{"formula": "orthorhombic silicon disulfide", "case": "biaxially strained by -1.2% in the (100) plane", "xc": "PBE+D3(BJ)", "bulk modulus [GPa]": 18}
{"formula": "Na", "sg": "P63/mmc", "xc": "PBE", "bulk modulus [GPa]": 9, "experiment": "Na (bcc, Im-3m): bulk modulus = 6.4 GPa"}
{"formula": "rocksalt potassium bromide", "sg": "#225", "case": "pressure: 6 GPa", "xc": "PBEsol", "bulk modulus [GPa]": 42, "experiment": "KBr (NaCl structure, Fm-3m) at ambient pressure: bulk modulus = 14.8 GPa (298 K, adiabatic)"}
{"formula": "HfZr2C2N", "sg": "P3m1", "xc": "r2SCAN", "bulk modulus [GPa]": 244}
{"formula": "B2 PdCu", "sg": "Pm-3m", "xc": "PBE", "bulk modulus [GPa]": 159}
{"formula": "wurtzite AlN", "sg": "P63mc", "xc": "PBEsol", "bulk modulus [GPa]": 201, "experiment": "bulk modulus = 220 GPa (wurtzite)"}
{"formula": "4H-gold", "xc": "r2SCAN", "bulk modulus [GPa]": 153, "experiment": "Au (Fm-3m): bulk modulus = 173.2 GPa (300 K)"}
{"formula": "molybdenum phosphide (MoP)", "sg": "#109", "xc": "PBEsol", "bulk modulus [GPa]": 239, "experiment": "MoP (WC-type hexagonal, P-6m2): bulk modulus = 213 GPa (powder, 300 K, high-pressure synchrotron XRD)"}
{"formula": "AlYN2", "sg": "#156", "case": "biaxially strained by -1.5% in the (0001) plane", "xc": "PBEsol", "bulk modulus [GPa]": 145}
{"formula": "cesium hexafluorosilicate (Cs2SiF6)", "sg": "#225", "xc": "PBEsol", "bulk modulus [GPa]": 19}
{"formula": "LiKS", "sg": "#129", "xc": "PBEsol", "bulk modulus [GPa]": 31}
{"formula": "beta-copper(I) chloride", "xc": "PBEsol", "bulk modulus [GPa]": 62, "experiment": "CuCl (sphalerite, F-43m): bulk modulus = 39.3 GPa"}
{"formula": "Y2ScInN4", "sg": "R-3m", "xc": "PET-MAD-S 1.6 (machine-learned potential)", "bulk modulus [GPa]": 167}
{"formula": "zincblende mercury selenide", "sg": "#216", "xc": "PBEsol", "bulk modulus [GPa]": 51, "experiment": "bulk modulus = 48.3 GPa"}
{"formula": "TaTiHf2N4", "sg": "#119", "xc": "PBEsol", "bulk modulus [GPa]": 303}
{"formula": "half-Heusler PtLuSb", "sg": "#216", "xc": "PBEsol", "bulk modulus [GPa]": 115}
{"formula": "cesium chloride (CsCl)", "sg": "#166", "xc": "PET-OMAD-S (machine-learned potential)", "bulk modulus [GPa]": 18, "experiment": "CsCl (Pm-3m): bulk modulus = 18.2 GPa (isothermal, zero pressure)"}
{"formula": "B1 strontium selenide", "xc": "PBE", "bulk modulus [GPa]": 41, "experiment": "bulk modulus = 45.2 GPa (powder)"}
{"formula": "MgNa5", "sg": "#189", "xc": "PET-OMAD-S (machine-learned potential)", "bulk modulus [GPa]": 10}
{"formula": "LiPd2Hf", "sg": "#225", "xc": "PET-OMAD-S (machine-learned potential)", "bulk modulus [GPa]": 126}
{"formula": "ordered Na0.25Li0.75H", "sg": "#221", "xc": "PBE", "bulk modulus [GPa]": 32}
{"formula": "sphalerite zinc telluride", "case": "pressure: 1.5 GPa", "xc": "PBEsol", "bulk modulus [GPa]": 58, "experiment": "ZnTe (zincblende, F-43m) at ambient pressure: bulk modulus = 52.8 GPa (low-temperature limit)"}
{"formula": "AuAgS", "sg": "#63", "xc": "PBEsol", "bulk modulus [GPa]": 40}
{"formula": "pyrite-type magnesium ditelluride", "xc": "PET-OMAD-S (machine-learned potential)", "bulk modulus [GPa]": 41}
{"formula": "B2NP", "sg": "#38", "case": "uniaxial strain ∥ [100]: -1.5%", "xc": "PBE+D3(BJ)", "bulk modulus [GPa]": 170}
{"formula": "tantalum nitride (TaN)", "sg": "#194", "xc": "PET-OMAD-S (machine-learned potential)", "bulk modulus [GPa]": 320, "experiment": "TaN (phase not stated): bulk modulus = 288 GPa"}
{"formula": "Al5RhTa2", "sg": "#123", "xc": "r2SCAN", "bulk modulus [GPa]": 156}
{"formula": "ZrWN", "sg": "P3m1", "case": "on the lattice of ZrWC", "xc": "PET-OMat-S (machine-learned potential)", "bulk modulus [GPa]": 188}
{"formula": "Rb6Te2Se", "sg": "#71", "xc": "LDA", "bulk modulus [GPa]": 16}
{"formula": "Mo3NbN4", "sg": "#187", "xc": "PBEsol", "bulk modulus [GPa]": 369}
{"formula": "lithium cyanamide (Li2CN2)", "sg": "#139", "case": "uniaxial strain ∥ [001]: -1%", "xc": "PBEsol", "bulk modulus [GPa]": 52}
{"formula": "AlGa2P3", "sg": "#156", "xc": "PET-OMAD-S (machine-learned potential)", "bulk modulus [GPa]": 80}